Compound & Symmetry & System & experiment & Functional & Remark & Result \\
\hline
orthorhombic tantalum monoboride & Pnma, #62 & - & - & optB88-vdW & - & density of states within about 0.2 eV of the Fermi level 0.199 states/eV per atom \\
tetragonal LuPt$_3$Ge & P4mm, #99 & - & - & r2SCAN meta-GGA & - & bulk modulus 133 GPa \\
monoclinic IrNi$_3$ & C2/m, #12 & - & - & r2SCAN meta-GGA & - & lattice constant a 8.439 Å; lattice constant b 2.582 Å; lattice constant c 4.366 Å; density 13.08 g/cm³; mean distance to the nearest neighbour 2.519 Å; β of the conventional cell 100.6 ° \\
rhombohedral Bi$_2$SbGaSe$_6$ & R3m, #160 & - & - & r²SCAN+D3(BJ)-ATM & - & formation energy -0.4 eV per atom \\
monoclinic Cs$_2$Mg$_2$KTlTe$_4$ & Cm, #8 & +4.5% shear strain between [100] and [010] & - & GGA-PBEsol & doubtful & mean electron effective mass 0.41 electron masses \\
D019 Fe$_3$Ge & P6$_3$/mmc, #194 & +2.4% uniaxial strain along [0001], other dimensions held & - & GGA-PBEsol & doubtful & energy relative to the unstrained cell 6.796 meV/atom \\
cubic InTi$_4$NiSe$_8$ & F-43m, #216 & - & - & HSE06 hybrid DFT & - & computed band gap 0.0 eV \\
monoclinic BaTeCl & C2/m, #12 & - & - & DFT-LDA & - & hole mass (harmonic mean over directions) 0.812 m_e \\
tetragonal MnPtPd$_2$ & P4/mmm, #123 & - & - & WC & - & net magnetic moment 1.0 μB per atom \\
monoclinic C$_6$H$_6$INO & P2$_1$, #4 & - & - & r²SCAN+rVV10+SOC & - & hole mass (harmonic mean over directions) 1.893 m_e \\
SnPd2Cu & P4/mmm & - & - & DFT-LDA & - & bulk modulus 183 GPa \\
monoclinic manganese molybdate & C2/c, #15 & on the lattice of CuMoO4 & - & r²SCAN+rVV10 & - & largest spin moment on one atom 4.138 μB \\
monoclinic Ba$_2$PtCu & P2$_1$/m, #11 & - & - & HSE06 hybrid DFT & - & computed band gap 0.0 eV \\
tetragonal Ba$_2$VO$_4$ & I4/mmm, #139 & - & - & GGA-PBEsol & without LO-TO splitting & highest zone-center phonon frequency 494 cm⁻¹ \\
tetragonal TaNbCo$_4$Mo$_2$ & P-4m2, #115 & +0.5% biaxial strain in the (001) plane & - & r2SCAN meta-GGA & - & computed band gap 0.0 eV \\
tetragonal Y$_2$ZrIr$_3$ & P4/mmm, #123 & -1% biaxial strain in the (001) plane & - & v2-sregTM & doubtful & density of states within about 0.2 eV of the Fermi level 0.414 states/eV per atom \\
tetragonal Zr$_5$Ni$_2$Pt & P-4m2, #115 & - & - & r2SCAN meta-GGA & - & lattice constant a 5.262 Å; lattice constant c 5.257 Å; density 8.767 g/cm³; mean distance to the nearest neighbour 2.677 Å \\
SbO2IF8 & P21/c & at 2 GPa & SbO2IF8 (P21/c) at ambient pressure: volume = 14.60 Å³/atom (diffraction) & HSE06+D3(BJ) & - & volume 13 Å³ per atom \\
Fe3Au5 & P2/m & - & - & BEEF-vdW & not the ground state & net magnetic moment 0.0 μB per atom \\
orthorhombic CaMgTi$_4$O$_{10}$ & Amm2, #38 & - & - & r²SCAN+rVV10 & - & computed band gap 3.2 eV \\
trigonal Sn$_3$Si$_3$C$_4$Ge$_2$ & P3m1, #156 & - & - & DFT-LDA & - & density of states within about 0.4 eV of the Fermi level 0.139 states/eV per atom \\
rhombohedral In$_4$GaN$_4$Sb & R3m, #160 & on the lattice of In4AlN4Sb & - & rev-vdW-DF2 & - & density of states within about 0.2 eV of the Fermi level 0.142 states/eV per atom \\
tetragonal FeCo$_5$Zn$_2$ & I4/mmm, #139 & - & - & GGA-PBEsol & - & volume 11 Å³ per atom \\
PbSnSeTe & P63mc & - & - & HSE06 hybrid DFT & - & computed band gap 0.9 eV \\
trigonal Fe$_5$Ge & P-3m1, #164 & - & - & DFT-LDA & - & density of states within about 0.2 eV of the Fermi level 0.820 states/eV per atom; spin polarisation near the Fermi level -22.09 %; largest spin moment on one atom 2.337 μB \\
monoclinic HfSeS$_4$ & P2/m, #10 & - & - & rev-vdW-DF2 & - & volume 22 Å³ per atom \\
trigonal Ag$_2$C$_2$N$_2$TeSe & P3m1, #156 & - & - & SCAN0 & - & computed band gap 3.0 eV \\
trigonal TaNbS$_4$ & P-3m1, #164 & +1% biaxial strain in the (0001) plane & - & r²SCAN+D3(BJ) & - & strain normal to the (0001) plane -0.279 % \\
tetragonal Co$_5$Al$_4$Ge & P4/mmm, #123 & - & - & LDA+SOC & - & computed band gap 0.0 eV \\
tetragonal Pd$_4$Mg$_3$Al & P4/mmm, #123 & P4/mmm order with 50% unlike pairs & - & r2SCAN meta-GGA & - & density 7.157 g/cm³; mean distance to the nearest neighbour 2.685 Å \\
monoclinic NaIn$_2$Br$_3$ & C2/c, #15 & C2 order with 56% unlike pairs & - & r2SCAN meta-GGA & - & formation energy -1.2 eV per atom \\
Hg5Mg2S7 & R-3m & - & - & r2SCAN meta-GGA & doubtful & density of states within about 0.4 eV of the Fermi level 0.309 states/eV per atom \\